DFT results

GGA-PBE run on tetragonal Pb2ZrTiO6 in P4/mmm, pressurized to 9 GPa finished: mean atomic volume = 13 Å3/atom
GGA-PBEsol run on hexagonal close-packed Ta finished: mean atomic volume = 18 Å3/atom [measured: Ta (P-421m): volume 18.44 Å³/atom (295 K, diffraction)]
GGA-PBEsol run on cubic ZrTi in Pm-3m, pressurized to 5 GPa finished: mean atomic volume = 18 Å3/atom
r²SCAN run on monoclinic CeHf3Si4 in Pm, +0.5% [100] uniaxial strain finished: mean atomic volume = 18 Å3/atom
GGA-PBEsol run on tetragonal SrCoNO2 in P4/mmm finished: mean atomic volume = 11 Å3/atom
GGA-PBEsol run on Nb in Im-3m finished: mean atomic volume = 17 Å3/atom [measured: volume 18.07 Å³/atom (diffraction)]
PET-OMat-S (machine-learned potential) run on wurtzite CdSe finished: mean atomic volume = 30 Å3/atom [measured: volume 28.05 Å³/atom (diffraction)]
GGA-PBE run on WSn3S8 in R-3m, -2.4% biaxial strain in the (0001) plane finished: mean atomic volume = 23 Å3/atom
rev-vdW-DF2 run on tetragonal SnCd3Se2Te2 in P4mm, (001) in-plane biaxial strain of +3% finished: mean atomic volume = 28 Å3/atom
SevenNet-l3i5 (machine-learned potential) run on tetragonal Cd2PbSSe2 in I-4m2 finished: mean atomic volume = 32 Å3/atom
PET-OMat-S (machine-learned potential) run on RbVCrO6 in Imma, at 2 GPa finished: mean atomic volume = 13 Å3/atom
GGA-PBEsol run on cubic FePtNi6 in Fm-3m, -4.5% [111] uniaxial strain finished: mean atomic volume = 11 Å3/atom
GGA-PBEsol run on trigonal W2MoO9 in P-3m1, (11-20) in-plane biaxial strain of -1.2% finished: mean atomic volume = 14 Å3/atom
SevenNet-l3i5 (machine-learned potential) run on monoclinic PtPdNi2 in C2/m, +1% [100] uniaxial strain finished: mean atomic volume = 14 Å3/atom
GGA-PBEsol run on hexagonal Co2Sn in P6_3/mmc, pressurized to 10 GPa finished: mean atomic volume = 13 Å3/atom [measured: Co2Sn (P63/mmc) at ambient pressure: volume 12.62 Å³/atom (diffraction)]
CHGNet 0.3.0 (machine-learned potential) run on tetragonal InGa2As3 in I-4m2, (001) in-plane biaxial strain of +1.6% finished: mean atomic volume = 26 Å3/atom